Computed values

BLYP gives rubidium hexachlorostannate (R3̄, #148) a computed lowest direct band-gap energy E_dir of 2.431 eV. As measured, Rb2SnCl6 (Fm-3m) has an optical gap of 4.42 eV (powder, diffuse reflectance).

HSE predicts that ordered Mo₀.₅W₀.₅S₃ (P4/n, #85) has a computed lowest direct band-gap energy E_dir of 1.887 eV.

GGA-PBEsol predicts that BaAl2S4 (Cccm) has an electron band mass of 0.74 m₀.

r²SCAN gives Li₃MoO₃F₃ (R3, #146) (biaxially strained by +2% in the (0001) plane) a computed band gap of 4.44 eV.

DFT-LDA gives HfCu₄Zn (F4̄3m, #216) an atomic volume of 12.7 A^3/atom.

GGA-PBEsol predicts that Cs4H3F (I4/mmm) has an enthalpy of formation of -0.81 eV/atom.

SevenNet-0 (machine-learned potential) predicts that RbRhS2 (R-3m) has an enthalpy of formation of -0.67 eV/atom.

r²SCAN gives In4GaPSb4 (R3m) a density of states N(E) averaged over approximately E_F ± 0.2 eV of 0.037 states/eV per atom.